Task: estimate the MS2 result for L10 CuNi.
Answer: average Fermi velocity 3.481 10⁵ m/s

Task: estimate the PBE result for Co2P in Fm-3m.
Answer: average Fermi velocity 4.818 10⁵ m/s, isotropic shear modulus μ (Hill approximation) 108.5 GPa, Young's modulus (Voigt–Reuss–Hill average) 280.0 GPa, elastic stiffness coefficient c11 425.2 GPa, elastic stiffness coefficient c12 121.0 GPa and elastic stiffness coefficient c44 86.33 GPa

Task: estimate the r2SCAN+SOC result for AlCuHf2 in Fm-3m.
Answer: average Fermi velocity 2.948 10⁵ m/s

Q: What does PW91 give for B2 OsTi in Pm-3m (remark: doubtful)?
A: The average Fermi velocity is 6.963 10⁵ m/s.

Task: estimate the LDA result for CuCaS2 in P4/mmm.
Answer: average Fermi velocity 5.992 10⁵ m/s

Q: What does PBE give for NiCu3 in Pm-3m (remark: doubtful)?
A: The average Fermi velocity is 4.148 10⁵ m/s.

Q: What does PBE give for Cu2CoTi in P4mm?
A: The average Fermi velocity is 2.801 10⁵ m/s.

Task: estimate the PBEsol result for B2 AgCd (remark: doubtful).
Answer: average Fermi velocity 14.60 10⁵ m/s

Q: What does AM05 give for Ag (silver) (at 4.5 GPa)?
A: The average Fermi velocity is 14.31 10⁵ m/s, the intraband plasma frequency ωp (isotropic average) is 9.363 eV and the orientation-averaged ρλ product is 8.166 10⁻¹⁶ Ω m².
As measured, Ag (Fm-3m) at ambient pressure has a plasma energy of 9.01 eV (Drude fit by eye to infrared optical constants).

Task: estimate the PBEsol+SOC result for B1 cadmium selenide.
Answer: average Fermi velocity 4.053 10⁵ m/s

Q: What does LDA give for IrHg2 in P4/mmm (remark: doubtful)?
A: The average Fermi velocity is 7.363 10⁵ m/s.

Task: estimate the r2SCAN+rVV10 result for AuCu3-type Ga3Sc (remark: doubtful).
Answer: average Fermi velocity 6.327 10⁵ m/s

Task: estimate the r2SCAN+D3(BJ) result for α-magnesium (remark: doubtful).
Answer: average Fermi velocity 9.171 10⁵ m/s

Task: estimate the r2SCAN result for Ag2NbTa in P4/mmm.
Answer: average Fermi velocity 5.015 10⁵ m/s, intraband plasma frequency ωp (isotropic average) 6.920 eV, in-plane Drude plasma frequency 7.647 eV, Drude plasma frequency for light polarized along c 5.167 eV, orientation-averaged ρλ product 6.903 10⁻¹⁶ Ω m² and resistivity–mean free path product in the basal plane 5.588 10⁻¹⁶ Ω m²

Task: estimate the LDA result for NbW in Pm-3m (remark: doubtful).
Answer: average Fermi velocity 8.837 10⁵ m/s

Task: estimate the PBE result for AuCu3-type Sn3Y in Pm-3m.
Answer: average Fermi velocity 6.887 10⁵ m/s

Q: What does PBE give for CsCl-type CuPd (at 10 GPa)?
A: The average Fermi velocity is 3.848 10⁵ m/s, the intraband plasma frequency ωp (isotropic average) is 5.950 eV and the orientation-averaged ρλ product is 8.864 10⁻¹⁶ Ω m².

Task: estimate the r2SCAN result for InCuAg2 in I-4m2 (on the lattice of Ag2CuAl) (remark: doubtful).
Answer: average Fermi velocity 11.78 10⁵ m/s

Q: What does PW91 give for α-Zr in P63/mmc (remark: doubtful)?
A: The average Fermi velocity is 2.893 10⁵ m/s.

Task: estimate the PBEsol result for SnK in Cmcm (remark: doubtful).
Answer: average Fermi velocity 4.428 10⁵ m/s

Task: estimate the PBE result for cubic ReO3 in Pm-3m (at 5 GPa).
Answer: average Fermi velocity 8.857 10⁵ m/s

Task: estimate the optB88-vdW result for hcp Re in P63/mmc (at 7.5 GPa) (remark: doubtful).
Answer: average Fermi velocity 5.191 10⁵ m/s

Task: estimate the PBE result for B2 CuSc in Pm-3m (on the lattice of ScPt) (remark: doubtful).
Answer: average Fermi velocity 4.855 10⁵ m/s

Q: What does r2SCAN give for MoRu3 in P4/mmm (on the lattice of W3Mo) (remark: doubtful)?
A: The average Fermi velocity is 4.634 10⁵ m/s.

Q: What does r2SCAN give for B2 PdBe (remark: doubtful)?
A: The average Fermi velocity is 6.292 10⁵ m/s.

Q: What does WC give for L12 PdCu3 in Pm-3m (-0.8% biaxial strain in the (001) plane) (remark: doubtful)?
A: The average Fermi velocity is 6.968 10⁵ m/s.

Task: estimate the PBE result for SnBiAu2 in P-6m2 (remark: doubtful).
Answer: average Fermi velocity 7.643 10⁵ m/s

Task: estimate the LDA result for OsHf in Pm-3m (remark: doubtful).
Answer: average Fermi velocity 6.966 10⁵ m/s

Q: What does r2SCAN+rVV10 give for Cu2TaTi in P-6m2 (remark: doubtful)?
A: The average Fermi velocity is 2.644 10⁵ m/s.

Task: estimate the r2SCAN result for B2 AgSc in Pm-3m (remark: doubtful).
Answer: average Fermi velocity 5.260 10⁵ m/s

Task: estimate the r2SCAN result for L1₁-ordered CuPt (+2% biaxial strain in the (0001) plane).
Answer: average Fermi velocity 7.228 10⁵ m/s, intraband plasma frequency ωp (isotropic average) 6.821 eV, in-plane Drude plasma frequency 7.663 eV, Drude plasma frequency for light polarized along c 4.706 eV, orientation-averaged ρλ product 8.682 10⁻¹⁶ Ω m² and resistivity–mean free path product in the basal plane 6.875 10⁻¹⁶ Ω m²

Q: What does PBEsol give for AlCu2Ru in P-3m1 (on the lattice of AgCu2Al) (remark: doubtful)?
A: The average Fermi velocity is 2.918 10⁵ m/s.